Calculated properties

crystal, space group, theory, atomic volume [Å³/atom], experimental value
AgMgInTe3, Cm, r²SCAN, 34.0, -
BaAuIn2Sn, I4mm, r2SCAN+rVV10, 27.6, -
rhombohedral Zr₂GeTe, No. 160, r²SCAN, 22.7, -
cubic ordered ZnTe₀.₂₅S₀.₇₅, No. 215, HSE06, 22.1, -
monoclinic SnSeS, No. 14, r2SCAN+rVV10, 29.1, -
orthorhombic FeSiB, No. 63, r²SCAN, 10.0, -
orthorhombic Sr₃Ag₁₁, No. 71, r²SCAN, 22.7, -
tetragonal MgPd₆Cu₂, No. 136, r²SCAN, 14.3, -
orthorhombic Te₂SeO₇, No. 31, HSEsol, 15.4, -
Ca2InTaO6, P21/c, HSE06, 12.5, -
tetragonal PrNi₂Sn₂, No. 139, r2SCAN+rVV10, 20.1, -
orthorhombic SrCaPb, No. 62, r²SCAN, 35.7, volume 35.84 Å³/atom (diffraction)